Computed values

## NbTaSi [Fmmm]
WC results
volume: 16.0 Å³/atom

## L12 Rh3Ta
DFT-PBEsol results
volume: 14.2 Å³/atom
experimental value: volume 14.38 Å³/atom (diffraction)

## CdMgSeS [I41md]
PBE0-1/3 results
volume: 20.2 Å³/atom

## barium tin tetrafluoride (BaSnF4) [Amm2]
PBEsol+D3 results
volume: 18.0 Å³/atom